formula  space group  system  experiment  functional  remark  result
monoclinic Ti5ZrN6  #12  -  -  PET-OMat-S (machine-learned potential)  -  bulk modulus B 259 GPa
monoclinic ordered In0.4Al0.6As  #5  +2% (001) biaxial strain, out-of-plane dimension fixed  -  DFT-PBE  -  reciprocal of the direction-averaged inverse hole effective mass 0.104 m₀; elastic strain energy 8.607 meV atom⁻¹; average in-plane stress (tensile positive) 2.573 GPa
rhombohedral PbSiGe2  #160  uniaxially strained by -2% along [1-100]  -  PET-OMat-S (machine-learned potential)  -  mean atomic volume 27 Å³ per atom
rock-salt SrO  Fm-3m  at 5 GPa  SrO (Fm-3m) at ambient pressure: volume 14.99 Å³/atom (diffraction)  PBE+D3  doubtful  mean atomic volume 16 Å³ per atom
Sn3GeO4  -  sheet  -  PBE+SOC  -  theoretical band-gap energy 2.6 eV
Mo4GaSe8  F-43m  -  -  DFT (LDA)  -  theoretical band-gap energy 0.0 eV
InAl2P3  P3m1  -  -  WC  -  mean atomic volume 22 Å³ per atom
cubic Cu4ScY3  #229  (111) biaxial strain, ε = +0.5%  -  SevenNet-0 (machine-learned potential)  -  elastic strain energy 0.323 meV atom⁻¹; average in-plane stress (tensile positive) 0.515 GPa
cubic TiSrO3  -  -  smallest direct gap 3.75 eV (cubic perovskite, Γ-Γ)  vdW-DF-cx  -  theoretical lowest direct band-gap energy E_dir 2.227 eV
rhombohedral Ge2Si3C3Sn2  #160  -  -  SevenNet-0 (machine-learned potential)  without LO-TO splitting  highest optical phonon frequency at Γ 816 cm-1
Re2Se3Te  P3m1  -  -  DFT (LDA)  doubtful: it includes the strain energy of another functional's geometry  heat of formation 0.0 eV/atom
trigonal ordered Cd0.25Zn0.75Te  #156  -  -  WC  -  theoretical lowest direct band-gap energy E_dir 1.054 eV
hexagonal LiO  P63/mmc  +1% uniaxial strain along [11-20], other dimensions held  unstrained LiO (P63/mmc): optical gap 3.0 eV (powder, 295 K, UV/Vis diffuse reflectance)  GW (G0W0 from PBE)  -  theoretical band-gap energy 5.3 eV
orthorhombic TaTiSi4  #22  at 8 GPa  -  WC  -  theoretical band-gap energy 0.0 eV
tetragonal SnTi2Pb3O9  #99  (001) biaxial strain, ε = -0.8%  -  DFT-HSE06  -  theoretical band-gap energy 2.9 eV
MnCoS  F-43m  -  -  DFT (LDA)  -  heat of formation -0.2 eV/atom